- La3CdP3Te (No. 160): evGW0 calculated electronic band gap 0.55 eV
- SrAl2ThO6 (No. 123): DD-RSH-CAM with spin-orbit coupling calculated electronic band gap 6.64 eV
- HfCd (No. 123): r²SCAN calculated electronic band gap 0.00 eV
- Mg2InAl3Te4Se4 (No. 3): HSE calculated electronic band gap 2.43 eV
- tellurium(VI) oxide (No. 227): r²SCAN calculated electronic band gap 1.12 eV; vs measured: TeO3 (VF3-type rhombohedral (phase I, beta-TeO3), R-3c): band gap = 3.25 eV (powder)
- RaSnO3 (P63/mmc): HSE calculated electronic band gap 3.23 eV
- Cs2PtTe2 (Immm): r2SCAN+rVV10 calculated electronic band gap 1.13 eV
- SrGe3SiO9 (No. 150): HSE calculated electronic band gap 5.43 eV
- Li8Te2SeS (No. 139): HSE calculated electronic band gap 3.10 eV
- Dy2Mg2NiCuBi4 (No. 160): HSE06+D3 (remark: 4f levels left out) calculated electronic band gap 0.00 eV
- Li2CaLuMgAlN4 (No. 14): HSE calculated electronic band gap 2.84 eV
- YMg2TaO6 (No. 7): HSE calculated electronic band gap 5.95 eV
- Ag8As (No. 139): r²SCAN calculated electronic band gap 0.00 eV
- TlInO2(OH)2 (No. 14): HSE06+D3 calculated electronic band gap 1.92 eV
- NaBiNiTeO6 (No. 7): HSE calculated electronic band gap 3.83 eV
- ZrNiAs (Pnma): r²SCAN calculated electronic band gap 0.00 eV